Compound & Space group & Case & Method & Remark & Result & experiment \\
\hline
orthorhombic Sr3Sn4Sb & Cmc21, orthorhombic & - & r2SCAN+rVV10 & - & volume 31 Å³ per atom & - \\
rhombohedral KZn4Sb3O12 & R3, rhombohedral & - & r2SCAN meta-GGA & - & formation energy -1.7 eV per atom & - \\
bixbyite In2O3 & Ia-3, cubic & lithium interstitial defect & a hydrogen-like model (on r2SCAN's band mass) & a hydrogen-like estimate & defect's donor level, below the conduction-band bottom 0.03 eV; defect's deepest level, from the nearer band edge 0.03 eV & - \\
orthorhombic Y3Ge7 & Cmmm, orthorhombic & - & r2SCAN meta-GGA & - & formation energy -0.5 eV per atom & - \\
rhombohedral GaTe & R-3m, rhombohedral & - & HSE06 hybrid DFT & - & calculated band gap 0.6 eV & GaTe (monoclinic layered, C2/m): band gap = 1.66 eV (photoluminescence) \\
monoclinic Ag2CdSiS4 & Pc, monoclinic & - & r2SCAN meta-GGA & - & magnetic moment 0.0 μB per atom & - \\
Hf2NbGe2 & P4/mbm & - & r2SCAN+rVV10 & - & formation energy -0.8 eV per atom & - \\
K2BaSnTe4 & I-42m & - & the study of doping limits (r2SCAN+rVV10, against HSE06's band edges) & - & n-type doping limit below the conduction-band bottom 0.71 eV; p-type doping limit above the valence-band top 0.47 eV & - \\
tetragonal Mg24HgZn4Ni3O32 & I4/mmm, tetragonal & - & r2SCAN+U & the magnetic order is undecided & magnetic moment 0.0 μB per atom & - \\
orthorhombic Sc2PtSi & Amm2, orthorhombic & - & r2SCAN meta-GGA & - & bulk modulus 115 GPa & - \\
monoclinic Mn2Fe3Al4 & C2/m, monoclinic & - & r2SCAN meta-GGA & the magnetic order is undecided & largest atomic moment 3.35 μB; magnetisation 0.92 T; size of the spin polarisation at Fermi level 0.00 %; lead of parallel spins over the best other order -40 meV per magnetic atom & - \\
(1 1 0)-oriented L12 MgPt3 surface & - & - & DFT (PBEsol) & - & work function 4.8 eV & - \\
(0 2 3)-oriented monoclinic Pt5Ge surface & C2/m, monoclinic & - & r2SCAN meta-GGA & - & work function 5.4 eV & - \\
(0 1 0)-oriented orthorhombic FeCo6Ga5 surface & Cmmm, orthorhombic & - & RPBE & - & adsorption energy of N by RPBE 0.68 eV & - \\
tetragonal HgZn3Te4 & I-42m, tetragonal & neutral tellurium-site vacancy, Te-rich & r2SCAN+rVV10 & - & formation energy 2.2 eV & - \\
chalcopyrite BeSnAs2 & - & - & r2SCAN meta-GGA & - & density 5.18 g/cm³; energy above competing phases -73 meV/atom; cohesive energy 3.45 eV/atom & - \\
orthorhombic Bi2WO6 & Aea2, orthorhombic & - & HSE06 hybrid DFT & - & calculated band gap 3.3 eV & - \\
tetragonal SrEuMnO4 & I4mm, tetragonal & - & r2SCAN meta-GGA & - & bulk modulus 146 GPa & - \\
tetragonal Zr2Si & I4/mcm, tetragonal & - & r2SCAN meta-GGA & - & density 6.01 g/cm³; energy above competing phases -46 meV/atom; cohesive energy 6.18 eV/atom; states at Fermi level 0.44 per eV per atom & density = 6 g/cm³ (C16) \\
(0 2 1)-oriented monoclinic ScV3O9 surface & P21/m, monoclinic & - & HSE06, as a correction to r2SCAN+rVV10 & about 0.4 eV less on a face of like energy; the crystal distorts in a learned potential & ionisation energy by HSE06 8.69 eV; electron affinity by HSE06 at the most stable face 6.76 eV & - \\
(1 1 2)-oriented tetragonal KSrBiWO6 surface & P42/nnm, tetragonal & - & r2SCAN meta-GGA & perhaps lowered by a distortion & surface energy 0.9 J/m² & - \\
HgTi3N2 & P63/mmc & - & r2SCAN meta-GGA & - & formation energy -1.4 eV per atom & - \\
rhombohedral Mg3Ni3MnO8 & R-3m, rhombohedral & - & r2SCAN+U & - & energy of a vacancy of O in a face 3.66 eV & - \\
Zr5GaSn3 & P63/mcm & - & r2SCAN meta-GGA & - & density 7.59 g/cm³; energy above competing phases -62 meV/atom; cohesive energy 5.29 eV/atom; states at Fermi level 0.62 per eV per atom & - \\